Computed values

calcium fluoride (space group No. 225) / BLYP (remark: of the electrons alone, at long wavelengths) / real part of the refractive index 1.49 / birefringence Δn 0.000 [measured: refractive index = 1.4338 (cubic, single crystal, at 589 nm, 298 K); CaF2 (Fm-3m): size of the birefringence = 0.0025 (evaporated film, from columnar microstructure, optic axis normal to film)]
silver dimolybdate (space group No. 2), at the r2SCAN+rVV10 geometry / r²SCAN (remark: of the electrons alone, at long wavelengths) / real part of the refractive index 2.39 / birefringence Δn 0.254
marcasite-type ruthenium diantimonide (space group No. 58), structure relaxed at the r²SCAN level / GLLB-SC / calculated band-gap energy 0.00 eV [measured: band gap = 0.29 eV (marcasite, single crystal, electrical resistivity)]
thulium nickel borocarbide (space group No. 139) / B3LYP / unit-cell edge length a 3.537 angstrom / lattice parameter c 10.310 angstrom [measured: a = 3.49, c = 10.628 Å (5 K, 11B-enriched, neutron powder diffraction)]
orthorhombic gadolinium orthoferrite / PBE+D3 / second-order elastic constant C33 261 GPa / second-order elastic constant C44 78.7 GPa / second-order elastic constant C66 103 GPa
cubic thallium manganese chloride / GGA-PBEsol / ΔHf -1.04 eV atom⁻¹
CuCdSe2O6 (space group No. 14) / LDA / m_spin(Cu) 0.57 μB
bismuth oxyselenide (space group No. 139) / HSEsol (remark: of the electrons alone, at long wavelengths) / real part of the refractive index 3.25 / birefringence Δn 0.402
chalcopyrite copper gallium sulfide (space group No. 122) / HSE06+D3 / high-frequency dielectric constant ε∞ 6.36 [measured: electronic permittivity = 6.15 (chalcopyrite)]
α-niobium dioxide (space group No. 88), structure relaxed with r2SCAN+D4 / r²SCAN / high-frequency dielectric constant ε∞ 9.83 [measured: electronic permittivity = 7.4 (low-temperature tetragonal, along c, 298 K, IR reflectance oscillator fit)]
brownmillerite-type dicalcium ferrite / r²SCAN / cell volume per atom 12.3 A^3/atom [measured: volume = 12.40 Å³/atom (diffraction)]
scheelite calcium tungstate, structure relaxed at the r²SCAN level / r2SCANh / calculated band-gap energy 5.46 eV
CdCl2-type nickel iodide / r2SCANh (remark: in its own antiferromagnetic order) / magnetic moment 0.00 μ_B/atom
magnesium aluminate spinel (space group No. 227) / r2SCANh / aggregate shear modulus 109 GPa / isotropic modulus of elasticity E 279 GPa / isotropic Poisson ratio ν 0.274 / second-order elastic constant C11 290 GPa / second-order elastic constant C12 164 GPa / second-order elastic constant C13 164 GPa [measured: shear modulus = 108.5 GPa (spinel, 298 K), Young's modulus = 238 GPa (spinel, ceramic, 5% porosity), Poisson's ratio = 0.26 (spinel, polycrystal), C11 = 282 GPa (single crystal), C12 = 155 GPa (single crystal)]
HgIn2Te4 (mercury indium telluride) (space group No. 121) / PBE0 / aggregate shear modulus 14.5 GPa / isotropic modulus of elasticity E 36.6 GPa / isotropic Poisson ratio ν 0.261 / second-order elastic constant C11 39.1 GPa / second-order elastic constant C12 24.2 GPa / second-order elastic constant C13 17.2 GPa [measured: C11 = 43.1 GPa (defect stannite, single crystal, 77 K, ultrasonic), C12 = 25.4 GPa (defect stannite, single crystal, ultrasonic pulse superposition), C13 = 21.8 GPa (defect stannite, single crystal, 77 K or room temperature, ultrasonic pulse superposition)]
Nb5Ga3 intermetallic (space group No. 140) / vdW-DF2 / unit-cell edge length a 10.546 angstrom / lattice parameter c 5.208 angstrom [measured: a = 10.301, c = 5.06 Å (diffraction structure refinement)]
SnP2S6 (space group No. 146) / RPBE / unit-cell edge length a 6.261 angstrom / lattice parameter c 24.957 angstrom [measured: a = 5.999, c = 19.424 Å (layered rhombohedral R3, hexagonal setting)]
rock-salt potassium iodide / vdW-DF2 (remark: without LO-TO splitting) / highest optical phonon frequency at Γ 101 cm⁻¹ [measured: KI (Fm-3m): highest zone-centre phonon = 101 cm⁻¹ (film, far-infrared transmission)]
ammonium dihydrogen arsenate (space group No. 122) / PBE+D3 / ΔHf -0.92 eV atom⁻¹ [measured: formation enthalpy = -1059.8 kJ/mol (single crystal, 298.15 K)]
trinickel silicide (space group No. 221) / OFR2 / ΔHf -0.45 eV atom⁻¹ [measured: formation enthalpy = -35.5 kcal/mol, or -0.385 eV/atom (298 K)]
antifluorite lithium telluride (space group No. 225) / HSE / ΔHf -1.17 eV atom⁻¹ [measured: formation enthalpy = -355.64 kJ/mol (298.15 K)]
monazite-type strontium selenate / r2SCAN+D4 / cell volume per atom 14.4 A^3/atom [measured: volume = 14.52 Å³/atom (diffraction)]
CsCl-type AlPd / r2SCANh / unit-cell edge length a 3.045 angstrom [measured: a = 3.036 Å (β)]
greenockite (cadmium sulfide) / revTPSS / unit-cell edge length a 4.184 angstrom / lattice parameter c 6.765 angstrom [measured: a = 4.136, c = 6.714 Å]
Li2SO4·H2O (space group No. 4) / PBE0 / calculated lowest direct bandgap 8.35 eV
Ag4V2O7 (space group Pbca) / revPBE+D3 / ΔHf -1.15 eV atom⁻¹
LaOBr (space group P4/nmm) / PBE0 / unit-cell edge length a 4.082 angstrom / lattice parameter c 8.374 angstrom [measured: a = 4.162, c = 7.381 Å (tetragonal layered, powder XRD)]
LiH (space group Fm-3m) / vdW-DF2 (remark: without LO-TO splitting) / highest optical phonon frequency at Γ 476 cm⁻¹ [measured: highest zone-centre phonon = 592 cm⁻¹ (zone-centre TO phonon)]
FeGe2 (space group I4/mcm) / r²SCAN / ΔHf 0.10 eV atom⁻¹
β-palladium hydride / LAK / aggregate shear modulus 34.3 GPa / isotropic modulus of elasticity E 95.6 GPa / isotropic Poisson ratio ν 0.394 / second-order elastic constant C11 168 GPa / second-order elastic constant C12 141 GPa / second-order elastic constant C13 141 GPa
demicheleite-(I) (BiSI) (space group Pnma) / r2SCAN+rVV10 / cohesive energy 2.86 eV atom⁻¹
C15 yttrium dialuminide / rev-vdW-DF2 / unit-cell edge length a 7.844 angstrom [measured: a = 7.853 Å (C15)]